DFT results

Crystal  Symmetry  Method  Average volume per atom [Å^3/atom]  experimental value
SrAu2SiSe4  I222  PBEsol  25  -
CaSn2Sb2  P21/m  PBEsol  27  -
ScZrFeGe2  C2/m, monoclinic  r²SCAN  17  -
BaZnSi  P63/mmc  r2SCAN+D3(BJ)-ATM  27  volume 26.90 Å³/atom (diffraction)